DFT results

1. AgRh₃Sc₄ in Im3̄m, #229: PET-OMAD-S (machine-learned potential) transverse speed of sound in a polycrystal 2.331 km/s, elastic Debye temperature 304.9 K
2. CsCl-type cobalt monoaluminide: DFT-PBEsol resistivity at 300 K 3.8 μΩ cm [measured: resistivity 14 μΩ cm (295 K)]
3. bcc elemental lithium: DFT-PBEsol bulk modulus 14 GPa [measured: bulk modulus 11.1 GPa (polycrystal, 295 K, ultrasonic pulse-echo)]
4. zinc-blende beryllium telluride: DFT-PBEsol lattice constant a 5.607 Å, density 5.146 g/cm³, mean distance to the nearest neighbour 2.428 Å, shortest distance from Te to its first shell of neighbours 2.428 Å, longest distance from Te to its first shell of neighbours 2.428 Å [measured: a = 5.626 Å (sphalerite, 298 K), density 5.09 g/cm³ (zincblende, calculated density)]
5. InAlO3 in R3m, +1.2% biaxial strain in the (0001) plane: DFT-PBEsol (remark: doubtful) hole mass (harmonic mean over directions) 1.629 m_e
6. Ga₂InP₃ in P3m1, #156: GW (G₀W₀@PBE) calculated band gap 1.72 eV
7. K2ZnF4 in I4/mmm: DFT-PBEsol lowest optical phonon at the zone centre (negative if imaginary) 100.4 cm⁻¹
8. ordered In₀.₇₅Ga₀.₂₅N in P4̄m2, #115: PET-OMAD-S (machine-learned potential) (remark: without LO-TO splitting) highest zone-center phonon 600 cm-1
9. ScInN2 in P3m1: DFT-HSE06 calculated smallest direct gap 2.211 eV
10. diamond-cubic germanium: DFT-PBEsol lattice constant a 5.674 Å, density 5.283 g/cm³, mean distance to the nearest neighbour 2.457 Å, mean distance from Ge to its 4 nearest neighbours 2.457 Å [measured: a = 5.658 Å (diamond, table headed low temperature), density 5.323 g/cm³ (at STP)]
11. LaRuSi3 in I4mm: revPBE (remark: doubtful: it includes the strain energy of another functional's geometry) formation energy -0.68 eV/atom
12. silver subfluoride (Ag2F) in P-3m1: DFT-PBEsol lattice constant a 2.944 Å, lattice constant c 5.743 Å, density 9.041 g/cm³, mean distance to the nearest neighbour 2.454 Å [measured: a = 2.996, c = 5.691 Å (hexagonal, CdI2 type, X-ray powder diffraction), density 8.57 g/cm³]